MoTcTe2 (space group P-6) was studied in r2SCAN+rVV10, where its average volume per atom equals 26.6 Å^3/atom.

Li2CaIn (space group Fm-3m) was studied in r2SCAN, where its magnetic moment equals 0.00 μB/atom.

MgIr4Al3 (space group I4/mmm) was studied in r2SCAN, where its magnetic moment equals 0.00 μB/atom.

KAgTe2 (space group P4/mbm) was studied in r2SCAN, where its magnetic moment equals 0.00 μB/atom.

Within r2SCAN, cubic perovskite BaMoO3 (space group Pm-3m) is found to have a highest magnetic moment on any atom of 0.82 Bohr magnetons, a magnetization of 0.00 T, an unsigned degree of spin polarisation at E_F of 0.0 % and a lowest energy among non-FM spin configurations, referenced to FM of -112 meV per magnetic atom.

LiNi (space group P-6m2) was studied in r2SCAN, where its room-temperature resistivity equals 5.7 μΩ-cm.

Within r2SCAN, Nb2GeAs (space group P-6m2) is found to have a formation energy from the elements of -0.46 eV/atom.

Within HSE06, V2O5 (space group Cmcm) is found to have a theoretical band gap E_g of 0.87 eV. In experiments on V2O5 (Pmmn), the optical gap is 2.31 eV (powder, diffuse reflectance).

Within PBEsol, with HSE06's band energies, AuCl (space group Cmme) (carriers: holes) is found to have a mobility of holes along the most favourable axis, computed using full matrix elements of 92 cm2/V·s, a hole weighted mobility μ_w (mobility × DOS mass^(3/2)) of 110 cm2/V·s, a momentum relaxation time τ_m for holes of 20 fs, a magnitude of the Seebeck coefficient at a hole concentration of 10¹⁸ cm⁻³ in that model of 540 μV K⁻¹, a percentage of hole resistivity due to acoustic phonon scattering (rounded to the nearest 5%) of 5 % and a hole DOS effective mass from the HSE06 band structure of 1.67 m_e.

Hf4ON4 (space group I4/m) was studied in r2SCAN, where its average volume per atom equals 12.4 Å^3/atom.

B2 ScAl was studied in PBEsol, where its crystallographic density D_x equals 3.19 g/cm^3 and its total DOS at the Fermi energy equals 0.38 per eV per atom.

Within r2SCAN, YCuAl (space group P-62m) is found to have a formation energy from the elements of -0.49 eV/atom.

BaMn2Sb2 (space group P-3m1) was studied in r2SCAN, where its formation energy from the elements equals -0.70 eV/atom.

Within r2SCAN+rVV10, CsSnCl3 (space group P6_3/mmc) is found to have a magnetic moment of 0.00 μB/atom.

Within anisotropic Eliashberg theory in PBEsol, Rh2IrH (space group P-3m1) is found to have a superconducting critical temperature T_c (anisotropic Migdal–Eliashberg) of 0.7 K.

Within r2SCAN+rVV10, for the best-conducting or the mean polarisation, ScHg4H3 (space group P3m1) is found to have a threshold energy for interband transitions to give ε″ = 1 (most conductive or averaged polarisation) of 0.31 eV.